Computed values

Task: estimate the MS-B86bl result for GaAlPt2Ca (P4/nmm, tetragonal).
Answer: enthalpy of formation -1.0 eV atom⁻¹

Task: estimate the r²SCAN result for gamma-MoC (P-6m2).
Answer: enthalpy of formation -0.2 eV atom⁻¹
In the lab, it shows a formation enthalpy of -8.4 kJ/mol, or -0.0435 eV/atom (simple hexagonal, 298 K).

Task: estimate the LDA result for Cu3Ta (Pmmn, orthorhombic) (remark: doubtful: it includes the strain energy of another functional's geometry).
Answer: enthalpy of formation 0.1 eV atom⁻¹

Task: estimate the PBEsol result for Sn4CoAuPd2 (P-3m1, trigonal).
Answer: enthalpy of formation -0.3 eV atom⁻¹

Q: What does r²SCAN+rVV10 give for Co2Se (Cmcm, orthorhombic) (remark: doubtful: it includes the strain energy of another functional's geometry)?
A: The enthalpy of formation is -0.1 eV atom⁻¹.

Task: estimate the SevenNet-l3i5 (machine-learned potential) result for Pd3RuGe4 (Pm, monoclinic).
Answer: enthalpy of formation -0.4 eV atom⁻¹

Q: What does MACE-MPA-0+D3(BJ) (machine-learned potential) give for IrAgS2 (P-3m1, trigonal)?
A: The enthalpy of formation is -0.2 eV atom⁻¹.

Q: What does r²SCAN+rVV10 give for MoTiHf2N2 (Amm2, orthorhombic)?
A: The enthalpy of formation is -1.2 eV atom⁻¹.

Task: estimate the PBEsol result for PbCoSc2 (P4/mmm, tetragonal).
Answer: enthalpy of formation -0.4 eV atom⁻¹

Task: estimate the LDA result for SnAg2BeS4 (I-42m, tetragonal) (remark: doubtful: it includes the strain energy of another functional's geometry).
Answer: enthalpy of formation -0.5 eV atom⁻¹

Q: What does r²SCAN+rVV10 give for CuPdLa2O6 (R-3, rhombohedral) (remark: doubtful: it includes the strain energy of another functional's geometry)?
A: The enthalpy of formation is -2.3 eV atom⁻¹.

Task: estimate the MACE-MPA-0 (machine-learned potential) result for Al2Rh4FeMg (P4/mmm, tetragonal).
Answer: enthalpy of formation -0.7 eV atom⁻¹

Q: What does SevenNet-0 (machine-learned potential) give for In2Ti6O (Fm-3m, cubic)?
A: The enthalpy of formation is -0.7 eV atom⁻¹.

Q: What does RPA@r²SCAN give for PbPtH6 (R-3m, rhombohedral)?
A: The enthalpy of formation is 0.1 eV atom⁻¹.

Q: What does PBEsol give for Al2In2NAs3 (Pmm2, orthorhombic)?
A: The enthalpy of formation is -0.3 eV atom⁻¹.

Q: What does PBEsol give for Cd2Pb3Se5 (R-3m, rhombohedral)?
A: The enthalpy of formation is -0.5 eV atom⁻¹.

Q: What does r²SCAN give for Ga4In3BP8 (P3m1, trigonal)?
A: The enthalpy of formation is -0.3 eV atom⁻¹.

Task: estimate the r²SCAN result for BaSrMnO4 (I4mm).
Answer: enthalpy of formation -2.7 eV atom⁻¹

Q: What does PBEsol give for Pb2Cd2SeTe3 (I4/mmm)?
A: The enthalpy of formation is -0.3 eV atom⁻¹.

Q: What does AM05 give for AuMgF5 (P-1, triclinic)?
A: The enthalpy of formation is -2.1 eV atom⁻¹.

Q: What does PBEsol give for NbTl2CsTe4 (I-42m, tetragonal)?
A: The enthalpy of formation is -0.4 eV atom⁻¹.

Q: What does SevenNet-l3i5 (machine-learned potential) give for K2NbVS4 (P-6m2)?
A: The enthalpy of formation is -1.1 eV atom⁻¹.

Task: estimate the PBEsol result for Ir4Cr4Mn (Imm2, orthorhombic) (remark: not the ground state).
Answer: enthalpy of formation -0.1 eV atom⁻¹

Q: What does r²SCAN+D3(BJ) give for Sb4O2S2TeSe (P-1, triclinic) (P-1 order with 100% unlike pairs)?
A: The enthalpy of formation is -0.7 eV atom⁻¹.

Task: estimate the PBEsol result for WAs2 (C2/m, monoclinic).
Answer: enthalpy of formation 0.4 eV atom⁻¹

Q: What does optB88-vdW give for Ag3Sr (Pnma, orthorhombic) (remark: doubtful: it includes the strain energy of another functional's geometry)?
A: The enthalpy of formation is -0.3 eV atom⁻¹.

Q: What does OFR2 give for MgCd3O (Pm-3m, cubic)?
A: The enthalpy of formation is -0.1 eV atom⁻¹.

Task: estimate the PBEsol result for LaY2Co4In2 (C2/m).
Answer: enthalpy of formation -0.2 eV atom⁻¹

Q: What does r²SCAN give for CoSc2Lu4O12 (P1, triclinic)?
A: The enthalpy of formation is -3.1 eV atom⁻¹.

Q: What does HSE06+D3(BJ) give for SnH2F2 (C2/c) (remark: doubtful: it includes the strain energy of another functional's geometry)?
A: The enthalpy of formation is -1.2 eV atom⁻¹.

Task: estimate the PET-OMAD-S (machine-learned potential) result for BeHgZn3Se5 (Imm2).
Answer: enthalpy of formation -0.6 eV atom⁻¹

Q: What does SevenNet-0 (machine-learned potential) give for Pt3Al (Pmmn)?
A: The enthalpy of formation is -0.7 eV atom⁻¹.
In the lab, Pt3Al (P4/mbm) shows a formation enthalpy of -280 kJ/mol, or -0.7255 eV/atom (quoted from the de Boer 1988 and Pretorius 1991 compilations).